Simulation summary

Formula; Space group; System; Method; Result; measured
RhNb3; Pm-3n; uniaxially strained by +1% along [110]; r2SCAN; "theoretical density 9.260 g/cm3; average distance from each atom to its closest neighbor 2.649 Å; smallest first-neighbour distance of niobium 2.570 Å; first-shell Nb bond distance (max.) 3.172 Å; average strain perpendicular to the loading direction -0.327 %"; -
NaKTeBr4Cl2; C2; -; PBEsol; "average high-frequency dielectric constant 3.384; n_∞ (orientational average) 1.839"; -
Rh2BaGeAs; I4mm; +1.5% biaxial strain parallel to (001); HSE06; "near-Fermi-level density of states (DOS, window half-width ≈ 0.2 eV) 0.359 states/eV per atom; strain energy 4.167 meV/atom; mean in-plane stress (negative in compression) 2.143 GPa"; -
CoRuTiP2; I-4m2; -; HISS+SOC; calculated E_gap 0.00 eV; -
SnScMg2; P4/mmm; P = 2 GPa; HSE06; wavenumber of the lowest-lying optical phonon at the Brillouin zone centre (negative if imaginary) 150.9 1/cm; -
Zn5CdO6; P31m; -; DD-RSH-CAM; calculated direct gap E_g,dir 3.373 eV; -
Bi2TmO4Br; P4/mmm; -; PBEsol; "length of lattice vector a 3.845 Å; lattice parameter c 9.103 Å; theoretical density 9.016 g/cm3; average distance from each atom to its closest neighbor 2.392 Å"; a = 3.853, c = 9.137 Å (diffraction)
Bi2In2Te5; P-3m1; -; r2SCAN+D4; near-Fermi-level density of states (DOS, window half-width ≈ 0.2 eV) 0.335 states/eV per atom; -